Calculated properties

1. ZnBeTe2 (110) (I-42d), sites: 1: RPA, on RPBE's structures RPA adsorption energy of CO -0.39 eV
2. Sc2Te3 (scandium(III) telluride) (C2/m): r2SCAN+rVV10 V/N 30 Å³/atom; vs lab value: Sc2Te3 (Fddd): volume = 29.41 Å³/atom (298 K, diffraction)
3. Cd2GeSiP4 (I-4): G0W0 with spin-orbit coupling calculated VBM–CBM gap 2.1 eV
4. Lu2Mo3O12 (Pbcn): r2SCAN V/N 20 Å³/atom